{"compound": "monoclinic GdNbO4", "space_group": "C2/c, No. 15", "method": "DD-r2SCANH", "calculated maximum bandgap in the neighbourhood of the Fermi energy [eV]": 5.652, "calculated occupied-unoccupied gap [eV]": 5.652, "max. atomic spin moment m_s [μ_B]": 6.955, "measured": "optical gap 4.93 eV (from a fit that allows for excitons, at an unstated temperature, by diffuse reflectance, on a powder)"}
{"compound": "SrMnSb2", "space_group": "P4/nmm", "system": "Sn substituting for Sb (8-fold site), 1 in 16", "method": "DFT (r2SCAN)", "remark": "not the ground state", "a-axis lattice constant [Å]": 4.431, "c-axis length [Å]": 11.80, "average of the 8 shortest interatomic distances from the doping site [Å]": 3.316, "change in cell volume per atom [%]": 0.184}
{"compound": "BaYAg2", "space_group": "P4/mmm", "system": "(110) surface, 5.3 Å film", "method": "DFT (LDA)", "WF [eV]": 2.0}
{"compound": "tetragonal Hf4Bi7Sb", "space_group": "I-42m, No. 121", "method": "PET-MAD-S 1.6 (machine-learned potential)", "polycrystalline shear modulus in the Voigt-Reuss-Hill approximation [GPa]": 28.58, "E_Hill [GPa]": 76.92, "maximum phonon frequency at Γ (simulation cell) [cm⁻¹]": 166.3, "formation energy referenced to the P4/nmm phases of HfSb2 and HfBi2 [meV per atom]": -1.857, "Poisson's ratio (Voigt–Reuss–Hill average)": 0.345, "longitudinal acoustic velocity (polycrystalline average) [km/s]": 3.183}
{"compound": "monoclinic AlGaGe2Se2", "space_group": "P2/m, No. 10", "method": "r2SCAN+D3(BJ)", "hole effective mass (harmonic mean over directions) [m0]": 0.195, "polycrystalline shear modulus in the Voigt-Reuss-Hill approximation [GPa]": 23.17, "E_Hill [GPa]": 57.52, "formation energy referenced to the R-3m phases of GaGeSe and AlGeSe [meV per atom]": -3.526, "Poisson's ratio (Voigt–Reuss–Hill average)": 0.241}
{"compound": "monoclinic MnNiS4", "space_group": "C2/m, No. 12", "system": "free-standing 2D crystal, 2 layers", "method": "DFT (r2SCAN)", "density of states within about 0.2 eV of the Fermi energy [states/eV per atom]": 0.139, "max. atomic spin moment m_s [μ_B]": 3.022}
{"compound": "orthorhombic NbFeIrNi", "space_group": "Pmmm, No. 47", "system": "Pd(Ni) center, 1 in 8", "method": "DFT (r2SCAN)", "substitution energy E_sub [eV]": 0.1}
{"compound": "NaSeAsS", "space_group": "Cc", "system": "Mg substituting for Na, 1 in 8", "method": "DFT-PBEsol", "substitution energy E_sub [eV]": -0.5}
{"compound": "hexagonal Mg3Rh2PdIn3", "space_group": "P-62m, No. 189", "system": "Pd(In)^{0} center, 27-atom cell, from the pure elements", "method": "SevenNet-0 (machine-learned potential)", "formation enthalpy [eV]": -0.2}
{"compound": "Hf2Zr2TiN5", "space_group": "I4mm", "system": "(110) surface, 6.7 Å film", "method": "DFT (r2SCAN)", "surface energy γ [J m-2]": 1.5}
{"compound": "(110) tetragonal Hf3Zr2CN4 surface", "space_group": "I4mm, No. 107", "system": "9.1 Å film", "method": "hybrid DFT (HSE06)", "WF [eV]": 2.0}
{"compound": "Cr3GaN", "space_group": "R-3m", "system": "Cd substituting for Ga, 1 in 7", "method": "SevenNet-l3i5 (machine-learned potential)", "substitution energy E_sub [eV]": 0.5}
{"compound": "trigonal LaPdZn", "space_group": "P31m, No. 157", "system": "Hf(La) center, 1 in 9", "method": "DFT-PBEsol", "density of states within about 0.4 eV of the Fermi energy [states/eV per atom]": 0.670}
{"compound": "ZnGaBi", "space_group": "F-43m", "system": "neutral Zn vacancy, 24-atom cell, from the pure elements", "method": "hybrid DFT (HSE06)", "remark": "doubtful: it includes the strain energy of another functional's geometry", "formation enthalpy [eV]": 0.4}
{"compound": "fct CoPt", "system": "Lu(Pt) center, 1 in 16", "method": "DFT (r2SCAN)", "a-axis lattice constant [Å]": 2.708, "c-axis length [Å]": 3.714, "average of the 12 shortest interatomic distances from the doping site [Å]": 2.779, "change in cell volume per atom [%]": 2.039}
{"compound": "niggliite (PtSn)", "system": "Zn(Sn) center, 1 in 24", "method": "DFT-PBEsol", "density of states within about 0.4 eV of the Fermi energy [states/eV per atom]": 0.347}